| crystal | space group | system | measured | method | remark | calculated band gap E<sub>g</sub> [eV] |
|---|---|---|---|---|---|---|
| Au<sub>2</sub>O<sub>3</sub> | Fdd2, No. 43 | pressure: 6 GPa | - | HSE06@PBE | - | 2.5 |
| Bi<sub>2</sub>Te<sub>2</sub>S | R-3m, No. 166 | (0001) in-plane biaxial strain of -0.8% | unstrained Bi2Te2S (R-3m): band gap = 0.22 eV (polycrystal, from the Seebeck coefficient against temperature) | HSE06 | - | 0.5 |
| HfZrSnSe<sub>6</sub> | - | two-dimensional (2D) nanosheet | - | HSEsol | - | 0.7 |
| Sr<sub>2</sub>PdTeO<sub>6</sub> | I4/m, No. 87 | lattice parameters set to Sr<sub>2</sub>NiTeO<sub>6</sub> values | - | MS2 | - | 0.0 |
| C14 YOs<sub>2</sub> | P6<sub>3</sub>/mmc, No. 194 | - | band gap = 0 eV (C14, a metal, no gap) | LDA | - | 0.0 |
| K<sub>2</sub>As<sub>2</sub>SnS<sub>6</sub> | P-3, No. 147 | - | band gap = 1.89 eV (powder, diffuse reflectance) | r²SCAN | - | 1.6 |
| WMoS<sub>2</sub>Te<sub>2</sub> | P-6m2, No. 187 | pressure: 6 GPa | - | PBEsol | doubtful: the gap is so narrow that the bands may be crossed or inverted | 0.1 |
| alpha-MoSi<sub>2</sub> | I4/mmm, No. 139 | (110) in-plane biaxial strain of +1% | - | PBE | - | 0.0 |